We ran HSE06 on Na$_3$GaH$_6$ (Fm-3m) and found that its ΔH$_f$ is 0.0 eV per atom.
When ordered NbMo$_{0.5}$W$_{0.5}$Se$_4$ (Pmm2) is calculated with BEEF-vdW, the ΔH$_f$ is -0.7 eV per atom.
We ran r²SCAN on Li$_2$NiCu$_9$ (P-3m1) and found that its ΔH$_f$ is 0.0 eV per atom.
When Hf8Al3GaN4 (R-3m) is calculated with GGA-PBEsol, the ΔH$_f$ is -1.2 eV per atom.
When ordered GeS$_{0.375}$Se$_{0.125}$Te$_{0.5}$ (Cm) is calculated with optPBE-vdW (remark: doubtful: it includes the strain energy of another functional's geometry), the ΔH$_f$ is -0.2 eV per atom.
When ScRe$_2$ (P6$_3$/mmc) is calculated with HSE06 (remark: doubtful: it includes the strain energy of another functional's geometry), the ΔH$_f$ is -0.4 eV per atom.
When Ru6Al5P (Immm) is calculated with r²SCAN+D3(BJ)-ATM (remark: doubtful: it includes the strain energy of another functional's geometry), the ΔH$_f$ is -0.7 eV per atom.
When Pd$_5$Au$_2$Zn$_2$ (C2/m) is calculated with GGA-PBEsol, the ΔH$_f$ is -0.3 eV per atom.
When HfSiO4 (I41/amd) is measured, the formation enthalpy is -2050 kJ/mol (powder, 298 K, drop solution calorimetry). We ran r²SCAN on HfSiO4 (I41/amd) and found that its ΔH$_f$ is -3.5 eV per atom.
We ran AM05 on Y4CoNi2Ga (Pmm2) (remark: doubtful: it includes the strain energy of another functional's geometry) and found that its ΔH$_f$ is -0.4 eV per atom.
We ran HSE06 on L12 VCo$_3$ (remark: doubtful: it includes the strain energy of another functional's geometry) and found that its ΔH$_f$ is 0.4 eV per atom.
When BaCaFeN2 (C2/m) is calculated with r²SCAN (remark: not the ground state), the ΔH$_f$ is -0.7 eV per atom.
When Zr$_2$N (I4$_1$/amd) is calculated with r²SCAN, the ΔH$_f$ is -1.4 eV per atom.
When InGa3As2Sb2 (Cmm2) is calculated with GAM, the ΔH$_f$ is -0.2 eV per atom.
When a 2D sheet of WMo$_2$Se$_3$Te$_3$ (Cm) (1 ML) is calculated with vdW-DF-cx (remark: doubtful: it includes the strain energy of another functional's geometry), the ΔH$_f$ is -0.3 eV per atom.
We ran MS1 on SrHOBr (C2/m) (remark: doubtful: it includes the strain energy of another functional's geometry) and found that its ΔH$_f$ is -2.1 eV per atom.
We ran HSE06 on ScTi2Fe3 (P4/mmm) (remark: doubtful: it includes the strain energy of another functional's geometry) and found that its ΔH$_f$ is 0.1 eV per atom.
We ran GGA-PBEsol on FeCo$_6$Ga$_5$ (Cmmm) and found that its ΔH$_f$ is -0.3 eV per atom.
We ran LDA on Ba$_2$InO$_4$ (I4/mmm) and found that its ΔH$_f$ is -2.5 eV per atom.
We ran SevenNet-l3i5+D3(BJ) (machine-learned potential) on SnGeSe2S2 (P1) and found that its ΔH$_f$ is -0.3 eV per atom.
When AgCu$_{15}$Al$_4$ (P4/mmm) is calculated with r²SCAN+D4, the ΔH$_f$ is -0.1 eV per atom.
We ran GGA-PBEsol on Al$_2$Si$_2$SO$_5$ (Cm) and found that its ΔH$_f$ is -2.4 eV per atom.
We ran GGA-PBEsol on Mo$_3$AsP$_2$ (R32) and found that its ΔH$_f$ is -0.6 eV per atom.
When V$_2$Sn$_3$Te$_{10}$ (C2/m) is calculated with r²SCAN (remark: doubtful), the ΔH$_f$ is -0.2 eV per atom.